## Mo2 S3 (#11), uniaxially strained by +1.5% along [010]
DFT-r2SCAN results
computed band gap: 0.00 eV

## Co1 Mn2 Si1 (#216), constrained to the Mn2CoZn lattice
DFT-PBEsol results
remark: doubtful
computed band gap: 0.00 eV

## Y2ZnHfO6 (C2/m)
DFT-HSE06 results
computed smallest direct gap: 5.566 eV

## BaAl2Fe2O7 (P63/m), at 4.5 GPa
DFT-HSE06 results
bulk modulus: 172 GPa

## Nb2 Rb3 S11 (#15)
PET-OMAD-S (machine-learned potential) results
volume: 27.5 Å³ per atom
experimental value: Nb2 Rb3 S11 (P21/c): volume 27.43 Å³/atom (diffraction)

## Cr1 O2 V1 (#166)
SOGGA results
remark: not the ground state
formation energy: -1.55 eV per atom

## Co4IrNiAl6 (P4mm)
DFT-PBEsol results
density of states within about 0.4 eV of the Fermi level: 0.466 states/eV per atom
spin polarisation near the Fermi level: 6.62 %
largest spin moment on one atom: 0.316 μB

## CoPd2 (Cmcm)
EAM (force field) results
remark: without LO-TO splitting
highest zone-center phonon frequency: 238 cm⁻¹